Computed values

Bi₄Ta₂O₁₁ (bismuth tantalum oxide) in P1̄, No. 2
functional: HSE06
calculated minimum direct band gap: 4.08 eV

SbTeBr in Pnma, No. 62
functional: HSE06
calculated minimum direct band gap: 1.56 eV

AgIn₂AsSe₂ in Cm, No. 8
functional: HSE06
calculated minimum direct band gap: 0.59 eV
calculated band gap including spin-orbit coupling: 0.54 eV

TlLaSe2 in R-3m
functional: HSE06
calculated minimum direct band gap: 2.68 eV
calculated band gap including spin-orbit coupling: 2.05 eV

trirutile Cr₂WO₆
functional: r²SCAN+U
calculated minimum direct band gap: 2.01 eV

Co₂As₂O₅ in C2/c, No. 15
functional: r²SCAN+U
calculated minimum direct band gap: 2.49 eV

KO₂ (potassium oxide) in C2/c, No. 15
functional: HSE06
calculated minimum direct band gap: 2.67 eV

delafossite SmCuO₂
functional: HSE06
remark: 4f levels left out
calculated minimum direct band gap: 3.89 eV

anti-Ruddlesden-Popper Sr₄Sb₂O
functional: HSE06
calculated minimum direct band gap: 1.69 eV
calculated band gap including spin-orbit coupling: 1.35 eV

X2-Sc2SiO5 in C2/c
functional: HSE06
calculated minimum direct band gap: 6.43 eV

CaGeO₃ wollastonite in P1̄, No. 2
functional: HSE06
calculated minimum direct band gap: 5.56 eV
crystallographic density Dx: 3.66 g/cm3
E_hull (compound itself excluded from the hull): -14 meV atom⁻¹
experiment: density = 3.75 g/cm³ (wollastonite type)

Rb₂LiNbS₄ (rubidium lithium niobium sulfide) in Fddd, No. 70
functional: HSE06
calculated minimum direct band gap: 3.28 eV
calculated band gap including spin-orbit coupling: 3.28 eV

Ni₂ScSbO₆ in R3, No. 146
functional: r²SCAN
calculated minimum direct band gap: 2.74 eV
calculated band gap including spin-orbit coupling: 2.66 eV

SrAl₂S₄ (strontium aluminum sulfide) in Cccm, No. 66
functional: HSE06
calculated minimum direct band gap: 5.02 eV

RbUO3 in Pm-3m
functional: HSE06
calculated minimum direct band gap: 3.76 eV

nepheline (KNa₃Al₄Si₄O₁₆)
functional: HSE06
calculated minimum direct band gap: 6.58 eV

FeCrTeO6 in Cmmm
functional: HSE06
calculated minimum direct band gap: 3.01 eV
calculated band gap including spin-orbit coupling: 3.01 eV

Li₂AgF₃ (lithium silver fluoride) in P3̄m1, No. 164
functional: HSE06
calculated minimum direct band gap: 4.36 eV

Sc₆IrO₁₂ (scandium iridium oxide) in R3̄, No. 148
functional: HSE06
calculated minimum direct band gap: 2.29 eV

CsLi2Bi in Pmmn
functional: r²SCAN+rVV10
calculated minimum direct band gap: 0.77 eV

BeGeAs2 in I-42d
functional: HSE06
calculated minimum direct band gap: 1.71 eV

BaIBr in Pnma
functional: HSE06
calculated minimum direct band gap: 4.44 eV
experiment: band gap = 5.58 eV (measured exciton peak)

PbAl₂O₄ (lead aluminum oxide) in Ama2, No. 40
functional: HSE06
calculated minimum direct band gap: 5.27 eV

CuPN₂ in I4̄2d, No. 122
functional: HSE06
calculated minimum direct band gap: 3.64 eV

Ba2O(OH)2 in C2/m
functional: HSE06
calculated minimum direct band gap: 4.64 eV

BaCa2Sb2 in P-3m1
functional: HSE06
calculated minimum direct band gap: 2.15 eV

Ge₃Se₄ in P2₁2₁2₁, No. 19
functional: HSE06
calculated minimum direct band gap: 1.99 eV
calculated band gap including spin-orbit coupling: 1.76 eV

Tl₄GeS₄ in Cc, No. 9
functional: HSE06
calculated minimum direct band gap: 2.66 eV

ZnZrN2 in I41/amd
functional: HSE06
calculated minimum direct band gap: 2.55 eV

CaMgTe₂ (calcium magnesium telluride) in R3̄m, No. 166
functional: HSE06
calculated minimum direct band gap: 3.17 eV

Ba₃In₂WO₉ (barium indium tungsten oxide) in P3̄m1, No. 164
functional: HSE06
calculated minimum direct band gap: 3.86 eV

ordered MgTe₀.₇₅S₀.₂₅ in Pmm2, No. 25
functional: HSE06
calculated minimum direct band gap: 2.72 eV
calculated band gap including spin-orbit coupling: 2.54 eV